Simulation summary

ordered Cd₀.₅Hg₀.₂₅Zn₀.₂₅Se (space group P3m1, No. 156) was studied in PBE, where its lattice constant a equals 4.307 Å and its lattice constant c equals 14.19 Å.

hcp gold (space group P6₃/mmc, No. 194) was studied in PBE, where its lattice constant a equals 2.921 Å, its lattice constant c equals 4.873 Å, its density equals 18.16 g/cm³, its mean distance to the nearest neighbour equals 2.921 Å and its shortest distance between two atoms equals 2.921 Å. Experiment gives it a = 2.9, c = 4.88 Å (diffraction). Experiment gives Au (fc cubic, Fm-3m) a density of 19.3 g/cm³ (293 K).

Sodium substituting for zirconium (Na_{Zr}) in ZrV₂ (space group I4₁/amd, No. 141) (under +2.4% of biaxial strain in the (001) plane, 1 in 8) was studied in PBEsol, where its substitution energy equals 2.98 eV.

Within CHGNet 0.3.0 (machine-learned potential), the (001) surface plane of lithium nitride hydride (Li₄NH) (space group I4₁/a, No. 88) (7.4 Å film) is found to have a surface energy of 0.53 J/m².

Within LAK, SnGe₅ (space group P3m1, No. 156) is found to have a density of states within about 0.4 eV of the Fermi level of 0.031 states/eV per atom.

AgAl (11-20) (space group R-3m, No. 166) (7.4 Å film) was studied in PET-OMat-S (machine-learned potential), where its surface energy equals 0.82 J/m².

The neutral ruthenium vacancy (VRu) in RuPdSi₄ (space group R-3m, No. 166) (24-atom cell) was studied in PBE (remark: doubtful), where its density of states within about 0.4 eV of the Fermi level equals 0.370 states/eV per atom.

hexagonal GaTe (space group P63/mmc) was studied in r2SCAN+D3(BJ), where its calculated band gap equals 0.26 eV. As measured, GaTe (P63/mmc) has a smallest direct gap of 1.45 eV (film, optical transmission).

Neutral antisite tin on the gold sublattice (SnAu) (next to 9 Au and 3 Sn) in Au₅Sn (space group R32, No. 155) (24-atom cell) was studied in r2SCAN, where its mean outward shift of the defect site's first shell of neighbours equals 0.037 Å and its largest shift of a host atom equals 0.171 Å.

The (11-20) surface of Al2PAs (space group P3m1) (3.9 Å film) was studied in PBE+D4, where its electron affinity equals 3.78 eV.

Within PBE, the (110) surface plane of sodium lanthanum oxide (NaLaO₂) (space group I4₁/amd, No. 141) (10.2 Å film) is found to have a mean distance to the nearest neighbour of 2.301 Å, a distance between the film's outermost nuclei of 8.248 Å and a shortest distance between two atoms of 2.241 Å.

The neutral selenium vacancy (VSe) (site 2 of 3) in TaMoSSe₃ (space group P3m1, No. 156) (24-atom cell, from the pure elements) was studied in PBE+D3(BJ), where its defect formation energy equals 2.57 eV.